| crystal | space group | functional | result | observed |
|---|---|---|---|---|
| orthorhombic Li<sub>2</sub>SiS<sub>3</sub> | Cmc2<sub>1</sub>, No. 36 | diffusion Monte Carlo on cohesion (with LDA's fixed nodes, against r2SCAN) | DMC correction to E<sub>coh</sub> 0.02 eV per atom | - |
| rhombohedral PbBiSe<sub>2</sub>I | R3m, No. 160 | rev-vdW-DF2 | average volume per atom 33 Å3/atom | - |
| cubic ScCu<sub>2</sub>Be | Fm-3m, No. 225 | r²SCAN | average volume per atom 13 Å3/atom | - |
| rhombohedral Cs<sub>3</sub>In<sub>2</sub>Cl<sub>9</sub> | R-3c, No. 167 | r2SCAN+rVV10 | average volume per atom 30 Å3/atom | volume = 30.47 Å³/atom (diffraction) |
| rhombohedral LaScSb<sub>2</sub> | R-3m, No. 166 | r²SCAN | E<sub>f</sub> -1.3 eV per atom | - |
| LaEuIn4 | P63/mmc | r²SCAN | modulus of rigidity (G) 27 GPa; modulus of elasticity in tension 66 GPa | - |
| tetragonal ZnMn<sub>2</sub>O<sub>4</sub> (zinc manganite) | I4<sub>1</sub>/amd, No. 141 | r2SCAN+rVV10 | max. atomic moment 3.23 μ_B; magnetic polarization J 0.00 T; ferromagnetic stabilization energy relative to the lowest competing magnetic order -71 meV per magnetic atom | - |
| rhombohedral ordered AgBr<sub>0.5</sub>Cl<sub>1.5</sub> | R-3m, No. 166 | r²SCAN | crystal density 4.41 g cm⁻³; signed distance to the hull of all other phases (positive above) 54 meV/atom; atomisation energy per atom 2.28 eV per atom | - |
| tetragonal K<sub>2</sub>HgO<sub>2</sub> | I4/mmm, No. 139 | HSE | average volume per atom 22 Å3/atom | volume = 21.47 Å³/atom (diffraction) |
| orthorhombic ZrTaNbB<sub>4</sub> | Imm2, No. 44 | GGA-PBE | E<sub>f</sub> -0.9 eV per atom | - |
| tetragonal Co<sub>4</sub>Mn<sub>5</sub>S<sub>8</sub>Cl<sub>2</sub> | P-4m2, No. 115 | r2SCAN+rVV10 | ferromagnetic stabilization energy relative to the lowest competing magnetic order -209 meV per magnetic atom | - |
| cubic KCaRhH<sub>6</sub> | F-43m, No. 216 | r²SCAN | E<sub>f</sub> -0.5 eV per atom | - |
| hexagonal Ir<sub>3</sub>BeB<sub>2</sub> | P6<sub>3</sub>/mmc, No. 194 | r²SCAN | magnetization M 0.0 μ_B/atom | - |
| Pd2As | P-62m | r2SCAN+rVV10 | magnetization M 0.0 μ_B/atom | - |
| kiddcreekite (Cu<sub>6</sub>SnWS<sub>8</sub>) | - | HSE | calculated direct gap E<sub>g</sub>^dir 2.44 eV | - |
| cubic CuSeS | P2<sub>1</sub>3, No. 198 | GGA-PBE | average volume per atom 18 Å3/atom | - |
| orthorhombic Cs<sub>5</sub>GdS<sub>4</sub> | Pmmn, No. 59 | GGA-PBE | average volume per atom 46 Å3/atom | - |
| Sr4VO5 | R-3m | r2SCAN+U+rVV10 | average volume per atom 15 Å3/atom | - |
| trigonal CaPr<sub>3</sub>Ga<sub>2</sub> | P-3m1, No. 164 | r²SCAN | crystal density 5.89 g cm⁻³; signed distance to the hull of all other phases (positive above) 44 meV/atom; density of states at the Fermi level 0.88 per eV per atom | - |
| cubic LaCu<sub>4</sub>Cl<sub>12</sub> | Im-3, No. 204 | r²SCAN | max. atomic moment 0.46 μ_B; magnetic polarization J 0.00 T; magnitude of the spin polarization at the Fermi level 0.0 %; ferromagnetic stabilization energy relative to the lowest competing magnetic order -9 meV per magnetic atom | - |
| CsSnBrCl<sub>2</sub> perovskite | P4/mmm, No. 123 | HSE | calculated direct gap E<sub>g</sub>^dir 0.78 eV | CsSnBrCl2 (alloy, Pm-3m): band gap = 2.42 eV (diffuse reflectance) |
| monoclinic YPt<sub>2</sub>Sn<sub>2</sub> | P2<sub>1</sub>/m, No. 11 | r²SCAN | E<sub>f</sub> -0.9 eV per atom | - |
| rhombohedral Bi<sub>5</sub>Te<sub>4</sub>I | R3m, No. 160 | r2SCAN+D4 | average volume per atom 37 Å3/atom | - |
| trigonal Pa<sub>2</sub>Rh<sub>6</sub>B | P-3m1, No. 164 | r²SCAN | average volume per atom 15 Å3/atom | - |